{"compound": "Heusler NbNi₂Sn", "system": "tin-site indium, 1 out of 8", "method": "HSE06", "remark": "doubtful: it includes the strain energy of another functional's geometry", "substitution energy E_sub [eV]": -0.02}
{"compound": "LaNiGe", "space_group": "P63/mmc", "system": "(11-20) surface, 4.1 Å film", "method": "PET-OMat-S (machine-learned potential)", "surface energy [J/m2]": 1.15}
{"compound": "Zr₈Pd₅Pt₃Sn₂Ge₂Si₄", "space_group": "Cm, monoclinic", "method": "HSE06", "electron band mass [m_e]": 0.62}
{"compound": "PdAgTl2Cl6", "space_group": "Fm-3m", "system": "neutral Tl-on-Ag antisite, 40-atom cell", "method": "LDA", "average DOS within approximately ±0.4 eV of the Fermi level [states/eV per atom]": 0.223}
{"compound": "Ag7Sn", "space_group": "Fm-3m", "system": "neutral Ag interstitial, 32-atom cell", "method": "BEEF-vdW", "remark": "doubtful", "average DOS within approximately ±0.4 eV of the Fermi level [states/eV per atom]": 0.299}
{"compound": "Ni2CuAl", "space_group": "I-4m2", "system": "(100) surface, 7.1 Å film", "method": "PBEsol", "calculated VBM–CBM gap [eV]": 0.00}
{"compound": "Ta₅B₂P", "space_group": "Fmmm, orthorhombic", "system": "neutral tantalum vacancy (9-fold site), 32-atom supercell, elemental reference states", "method": "PBEsol", "E_form [eV]": 4.48}
{"compound": "Ta3W", "space_group": "R-3m", "method": "vdW-DF-C09", "average DOS within approximately ±0.4 eV of the Fermi level [states/eV per atom]": 1.055}
{"compound": "WCu₄", "space_group": "Pm, monoclinic", "system": "neutral copper on the tungsten site (14-fold site), 30-atom simulation cell, Cu-rich chemical potentials", "method": "PBEsol", "E_form [eV]": 0.86}
{"compound": "WMoGeSi3", "space_group": "Cmcm", "system": "(010) surface, 4.0 Å film", "method": "HISS", "remark": "doubtful: it includes the strain energy of another functional's geometry", "surface energy [J/m2]": 2.51}
{"compound": "(110) titanium(II) selenide surface", "space_group": "Pnma, orthorhombic", "system": "film thickness 7.5 Å", "method": "r2SCAN", "remark": "doubtful: the gap is so narrow that the bands may be crossed or inverted", "calculated minimum direct band gap [eV]": 0.054}
{"compound": "Zr₃MoAl₂N₂", "space_group": "P3m1, trigonal", "method": "PBEsol", "mean atomic volume [Å³/atom]": 15.2}
{"compound": "gadolinium orthoaluminate perovskite", "space_group": "Pnma, orthorhombic", "system": "aluminum-site tin, 1 out of 8", "method": "r2SCAN", "calculated largest spacing between adjacent energy levels near the Fermi level [eV]": 5.116, "calculated HOMO-LUMO energy gap ΔE_HL [eV]": 0.000, "experiment": "undoped GdAlO3 (Pnma): optical gap 7.08 eV (host exciton energy)"}
{"compound": "Sc2ZrN3", "space_group": "Immm", "system": "(001) surface, 9.5 Å film", "method": "PBEsol", "surface energy [J/m2]": 2.78}
{"compound": "Mg6BiSbN", "space_group": "F-43m", "method": "PET-MAD-S 1.6 (machine-learned potential)", "bulk modulus B_0 [GPa]": 54}
{"compound": "Ba₂Cu₃AgO₄", "space_group": "C2/m, monoclinic", "method": "HSE06", "calculated VBM–CBM gap [eV]": 2.95}